Computed values

crystal  symmetry  case  observed  method  remark  result
ScOs  Pm-3m  -  -  r2SCAN meta-GGA  -  shear modulus 58 GPa; Young's modulus E 158 GPa
ordered Sr0.5Ca0.5F2  P4/nmm  -  -  r2SCAN meta-GGA  -  formation energy per atom -4.21 eV/atom
NaZr4S8  P-3m1  without spin polarization  -  DFT (PBE)  -  formation energy per atom -1.58 eV/atom
KURuO6  F-43m  -  -  r2SCAN+U  -  ρ 6.10 g/cm³; energy relative to the most stable decomposition products 85 meV per atom
ThV2O6  I4/mmm  -  -  r2SCAN+rVV10  -  ρ 6.38 g/cm³; energy relative to the most stable decomposition products 217 meV per atom; cohesion energy 6.69 eV/atom
Na2Ni(SeO4)2·2H2O  P-1  -  -  r2SCAN+U  -  magnetic moment per atom 0.00 μB/atom
Li3GdF6  P2_1/m  -  -  r2SCAN+rVV10  the magnetic order is undecided  magnetic moment per atom 0.70 μB/atom
Ge2Sb2Te4Se  P-3m1  -  -  r2SCAN+D4  -  ρ 5.93 g/cm³
chalcopyrite CuInS2  I-42d  -  band gap = 1.5 eV (optical absorption and thermoreflectance)  HSE06 hybrid DFT  -  computed minimum direct band gap 1.22 eV
SrCaNb2O6  Pmc2_1  -  -  r2SCAN meta-GGA  -  magnetic moment per atom 0.00 μB/atom
Ni7In2Si8O26  P1  -  -  r2SCAN meta-GGA  -  ρ 4.86 g/cm³; energy relative to the most stable decomposition products 51 meV per atom; cohesion energy 5.69 eV/atom
K2V2Br5F  Pmn2_1  -  -  r2SCAN meta-GGA  -  formation energy per atom -1.80 eV/atom
AlCr2VO6  R3  -  -  r2SCAN+U  -  shear modulus 104 GPa; Young's modulus E 272 GPa
Cs4CrP2Te  P2/m  -  -  r2SCAN+rVV10  -  formation energy per atom -0.69 eV/atom
Cd2Mn3S5  R3m  -  -  r2SCAN+rVV10  -  maximum local magnetic moment 4.16 Bohr magnetons; magnetic polarization J 0.00 T; energy change from FM to the most stable non-FM ordering -145.3 meV per magnetic atom
Ag2Pb3Se4  R-3m  -  -  r2SCAN+rVV10  -  formation energy per atom -0.47 eV/atom
KCrSe  Cmcm  -  -  r2SCAN meta-GGA  -  maximum local magnetic moment 3.79 Bohr magnetons; magnetic polarization J 0.00 T; energy change from FM to the most stable non-FM ordering -125 meV per magnetic atom
half-Heusler HfPtPb  F-43m  -  -  r2SCAN+rVV10  -  shear modulus 61 GPa; Young's modulus E 161 GPa
K2TiAt2I4  P4/mnc  -  -  r2SCAN+rVV10  -  ρ 4.95 g/cm³; energy relative to the most stable decomposition products 9 meV per atom
NbTeSe  P3m1  -  -  r2SCAN+D4  -  formation energy per atom -0.73 eV/atom
KCuTi2Se4  R-3m  -  -  r2SCAN+rVV10  -  ρ 5.20 g/cm³; energy relative to the most stable decomposition products 105 meV per atom; cohesion energy 4.35 eV/atom; DOS at the Fermi level 0.27 per eV per atom
Co3Ni2Be4B  P4/mmm  -  -  r2SCAN meta-GGA  -  energy relative to the most stable decomposition products 21 meV per atom; DOS at the Fermi level 0.31 per eV per atom
Cs2Se  P42/mnm  -  -  DFT (PBE)  -  magnetic moment per atom 0.00 μB/atom
H2O  Cmc21  -  density = 0.92 g/cm³ (ice XI (orthorhombic)); H2O (ice, P63/mmc): cohesive energy = 977.22 kJ/mol (270 K, enthalpy of atomisation from thermochemical data)  DFT (PBE)  -  ρ 0.97 g/cm³; cohesion energy 3.60 eV/atom
tavorite-type Fe(SO4)(OH)  -  -  Fe(SO4)(OH) (Pnma): ordered moment = 4.55 μB (for Fe, 4.2 K, neutron powder diffraction)  r2SCAN+rVV10  -  maximum local magnetic moment 3.91 Bohr magnetons; magnetic polarization J 0.00 T; energy change from FM to the most stable non-FM ordering -105 meV per magnetic atom
Cs2TlTaS4  I-42m  -  -  r2SCAN+rVV10  -  V/N 33.2 Å³/atom
KFe4AsTe3  Amm2  -  -  r2SCAN+rVV10  -  maximum local magnetic moment 3.04 Bohr magnetons; magnetic polarization J 0.00 T; energy change from FM to the most stable non-FM ordering -182 meV per magnetic atom
Ni12Fe11TiO32  R32  -  -  r2SCAN+U  -  V/N 10.3 Å³/atom
YbSBr  Pmmn  -  -  the Hubbard-I limit (on PBEsol, with multiplets scaled to measurement)  -  ΔCT (occupied bands → 4f states) 2.2 eV; Ln valence from DFT+Hubbard-I 3
K3Cu8Se8  P4/mmm  -  -  r2SCAN+rVV10  -  V/N 21.8 Å³/atom
RbTlSbF5  Cm  -  -  r2SCAN+rVV10  -  V/N 17.8 Å³/atom
Rh2TaSbO8  Imm2  -  -  HSE06 hybrid DFT  -  computed minimum direct band gap 2.16 eV